Computed values

formula & symmetry & system & measured & theory & remark & theoretical band gap [eV] \\
\hline
Sn2Al2Ca2O9 & Pbcn, #60 & - & - & HSE & - & 4.84 \\
PbIn2Te & I-42d, #122 & - & - & HSE06+D3 & - & 0.00 \\
AgGaSeS & I212121 & - & AgGaSeS (alloy, I-42d): band gap = 2.33 eV (nanostructure, UV-vis absorption edge extrapolation) & HSE & - & 1.83 \\
Bi4GeSe7 & P-3m1, #164 & - & - & HSE & - & 0.86 \\
AlKRb2F6 & Fm-3m, #225 & - & - & G0W0 with spin-orbit coupling & - & 11.52 \\
Ba2PrInTe5 & Cmc21 & start: r²SCAN & - & GW (G₀W₀@r2SCAN) & 4f levels left out & 1.68 \\
Ta2CoZn2O8 & C2/c, #15 & - & - & HSE & - & 4.29 \\
NbHfO4 & I41md, #109 & - & - & HSE & - & 1.52 \\
BeHg3S4 & I-42m, #121 & - & - & HSE & - & 1.38 \\
Ti3Li2O7 & P21/m, #11 & - & - & HSE & - & 4.89 \\
In2CdSe2S2 & P-42m, #111 & - & In2CdSe2S2 (phase not stated): band gap = 1.95 eV (298 K) & DD-r2SCANH with spin-orbit coupling & - & 2.21 \\
La3AlO6 & R-3 & - & - & HSE & - & 5.39 \\
GaPr3O6 & Cmc21, #36 & - & - & HSE & 4f levels left out & 5.28 \\
SrYCuTe3 & Cmcm & - & - & HSE & - & 1.22 \\
Sr3Pd2Au3 & P-62m & - & - & r²SCAN & - & 0.00 \\
Pt2Sc7Te2 & Imm2, #44 & - & - & HSE & - & 0.00 \\